Calculated properties

formula, space group, case, method, remark, result, experiment
K3AsSe2S2, Pnma, -, HSE, -, calculated E_g^dir 2.74 eV; calculated density 2.78 g cm⁻³; formation energy with respect to competing phases -3 meV/atom, -
Bi2RuO7, Cmcm, -, r2SCAN+rVV10, -, V/N 14.9 A^3/atom, -
NaAu3Sn4, P63mc, (10-11) surface, r²SCAN, -, surface formation energy 0.52 J/m², -
sodium zinc antimonide (NaZnSb), P4/nmm, -, r2SCAN+rVV10, -, total magnetic moment per atom 0.00 Bohr magnetons per atom, -
NiPd5In2, Cmmm, -, r²SCAN, -, calculated density 10.98 g cm⁻³; cohesive energy (E_coh) 4.16 eV atom⁻¹; N(E_F) 0.465 per eV per atom, -
LaRhB, C2/m, -, r²SCAN, -, E_form -0.43 eV atom⁻¹, -
iron(II) molybdate (FeMoO4), Cmmm, -, r2SCAN+U, -, maximum local magnetic moment 3.98 μB; volume magnetization μ_0M 0.00 T; E(lowest non-FM order) − E(FM) -80 meV per magnetic atom, -
CmOI, Pmmn, -, r2SCAN+rVV10, -, E_form -2.71 eV atom⁻¹, -
Th2IrH3O2, I4mm, -, r2SCAN+rVV10, -, calculated electronic band gap 0.00 eV, -
FeNbTe, F-43m, -, r²SCAN, -, V/N 17.6 A^3/atom, -
YBiIrSe5, Pmc21, -, r2SCAN+rVV10, -, calculated density 8.11 g cm⁻³; formation energy with respect to competing phases 111 meV/atom; cohesive energy (E_coh) 4.37 eV atom⁻¹; N(E_F) 0.33 per eV per atom, -
LaAu2O, P4/nmm, -, r²SCAN, -, calculated density 11.09 g cm⁻³; cohesive energy (E_coh) 5.12 eV atom⁻¹; N(E_F) 0.355 per eV per atom, -
GeIrF8, C2/c, -, r2SCAN+rVV10, the magnetic order is undecided, total magnetic moment per atom 0.00 Bohr magnetons per atom, -
α-tin monoselenide, Pnma, -, vdW-DF3-opt2, -, V/N 26.8 A^3/atom, SnSe (Fm-3m): volume = 27.27 Å³/atom (diffraction)
YNiRuIrPdZn, Cm, -, r²SCAN, -, V/N 15.6 A^3/atom, -
Ge3MoN3, C2/c, -, r²SCAN, -, V/N 13.5 A^3/atom, -
Li2ScGa, Fm-3m, -, r²SCAN, -, calculated density 3.39 g cm⁻³; formation energy with respect to competing phases 62 meV/atom; cohesive energy (E_coh) 2.79 eV atom⁻¹; N(E_F) 0.19 per eV per atom, -
Nb2Ni3P4, R-3m, -, r2SCAN+rVV10, -, E_form -0.73 eV atom⁻¹, -
niobium diarsenide (NbAs2), C2/m, compare: mixture, RPBE against the same mixture relaxed again, -, energy above the competing-phase mixture (RPBE) -42 meV/atom, -
HfNbMn4, P63mc, (21-30) surface, r²SCAN, -, surface formation energy 2.30 J/m², -
SrBiCdFeO6, P21, -, r2SCAN+U, -, maximum local magnetic moment 3.95 μB; volume magnetization μ_0M 0.00 T; E(lowest non-FM order) − E(FM) -54 meV per magnetic atom, -
In2Ge, P-3, -, r²SCAN, -, calculated electronic band gap 0.00 eV, -
GeSi, R-3m, -, HSE, -, calculated electronic band gap 1.00 eV, "Si0.5Ge0.5 (alloy, amorphous): optical gap = 1.43 eV (film, hydrogenated a-Si,Ge:H, about 50 at.% Ge, magnetron sputtered, Tauc plot)"
Sc3GaO6, R-3, -, r2SCAN+U, -, calculated density 4.39 g cm⁻³, -
ScGa3O6, R3, -, r²SCAN, -, calculated density 5.73 g cm⁻³; formation energy with respect to competing phases 48 meV/atom; cohesive energy (E_coh) 5.44 eV atom⁻¹, -
Be2InSi2N5, P21, -, r²SCAN, -, calculated density 4.44 g cm⁻³; formation energy with respect to competing phases 82 meV/atom; cohesive energy (E_coh) 5.38 eV atom⁻¹, -
LiCo2MoN4, I-42m, "double counting: fixed, bands: r2scan, kelvin: 600", "r2SCAN+DMFT at 600 K with a fixed double counting, paramagnetic", -, DMFT gap in the paramagnetic phase 0.0 eV; maximum persistent local magnetic moment along one axis in the paramagnetic state (DMFT) 0.68 μB; maximum root-mean-square z component of the instantaneous local moment in DMFT 1.73 μB, -
CaBe4CN2, R-3m, -, r²SCAN, -, calculated density 2.94 g cm⁻³; cohesive energy (E_coh) 5.15 eV atom⁻¹, -
PtSi2P4, Pca21, -, r2SCAN+rVV10, -, calculated E_g^dir 0.96 eV, -
RuTaO5, Pbam, -, r²SCAN, -, net moment per magnetic atom from an unconstrained noncollinear calculation 0.00 μB, -
Ca2NiSi3, Fmmm, "(110) facet, non-spin-polarized", r²SCAN, -, surface formation energy 1.13 J/m², -
AgAuIn3AsTe4, C2, -, r2SCAN+rVV10, -, E_form -0.30 eV atom⁻¹, -